DFT results

Task: estimate the DFT-PBE result for TiRh3 (Pm-3m).
Answer: volume 14.3 Å³/atom
Experimentally, it has a volume of 13.96 Å³/atom (diffraction).